IrHf [Cmcm, #63] by DFT (PBE) -> energy of formation -0.90 eV per atom [expt.: IrHf (phase not stated): formation enthalpy -1.016 eV/atom (crystal structure not reported)]
Cs2ZrCl6 [P-3m1] by r2SCAN+rVV10 -> net moment 0.00 μB per atom
Na2Ta3Cl9 [C2/m] by r2SCAN+rVV10 -> energy of formation -1.73 eV per atom
AgMnCl3 [P6322] by r2SCAN+rVV10 -> density 3.95 g/cm³, cohesive energy 3.35 eV/atom
RhLuI [P$\bar{3}$m1, #164] by r2SCAN+rVV10 -> density 8.09 g/cm³, energy above competing phases 97 meV/atom, cohesive energy 5.03 eV/atom, states at Fermi level 0.16 per eV per atom
OsReZr [Cmcm, #63] by r2SCAN meta-GGA -> volume 17.0 Å³ per atom
InZn$_{2}$Ir [Cmcm, #63] by r2SCAN meta-GGA -> shear modulus 26 GPa, Young's modulus 70 GPa
NaOCN [R3m] by r2SCAN meta-GGA -> density 1.95 g/cm³, energy above competing phases 21 meV/atom, cohesive energy 5.12 eV/atom [expt.: density 1.937 g/cm³ (F5_1 type)]
BiCs$_{4}$Br$_{3}$ [Imma, #74] by HSE06+D3 -> theoretical band gap 0.00 eV
Rb2TeSe4 [C2/m], gap: G0W0, wavelength: 589, thickness: 500 by G₀W₀@r2SCAN -> theoretical band gap by G0W0 to which the spectrum is moved 1.98 eV
FeTi2VO7 [P-1] by r2SCANh -> band gap by r2SCANh 1.36 eV, excess of the least direct gap over the band gap by r2SCANh 0.00 eV
Cd2V2O7 [C2/m] by r2SCAN meta-GGA -> volume 14.1 Å³ per atom [expt.: Cd2V2O7 (P-1): volume 12.79 Å³/atom (296 K, diffraction)]
PtCo$_{3}$ [I4/mmm, #139] by r2SCAN meta-GGA -> net moment 1.56 μB per atom
KAsF$_{6}$ [P$\bar{3}$1c, #163] by HSE06 hybrid DFT -> theoretical band gap 8.45 eV
Cd$_{2}$LuLi [Fm$\bar{3}$m, #225] by r2SCAN meta-GGA -> net moment 0.00 μB per atom
Li$_{6}$OI$_{4}$ [Im$\bar{3}$m, #229] by r2SCAN+rVV10 -> density 3.24 g/cm³, cohesive energy 3.13 eV/atom